Simulation summary

crystal & symmetry & expt. & functional & volume [Å³/atom] \\
\hline
Sb2S3 & C2/m & Sb2S3 (Pnma): volume = 24.25 Å³/atom (173 K, diffraction) & LDA & 22.9 \\